Computed values

As measured, unstrained LaAlO3 (R-3c) has a band gap of 5.6 eV (single crystal, optical measurement). With DFT-HSE06, we obtain for lanthanum aluminium oxide (LaAlO3) [Imma, #74] (in the LaVO3 lattice) a calculated lowest direct band-gap energy E_dir of 5.316 eV.
Calculations on C14H10In2Cl4O4 [P-1, #2] (in the C14H10Al2Cl4O4 lattice) with rVV10 yield a calculated lowest direct band-gap energy E_dir of 2.979 eV.
Calculations on Sc3AgAs2Te2 [P-4m2, #115] (in the AgIn3As2Te2 lattice) with DFT-HSE06 yield a calculated lowest direct band-gap energy E_dir of 1.721 eV.
With HSE06+D3, we obtain for C3H5ClN2O [P21/c, #14] a calculated lowest direct band-gap energy E_dir of 5.942 eV and a m_h* (harmonic average over directions) of 3.318 mₑ.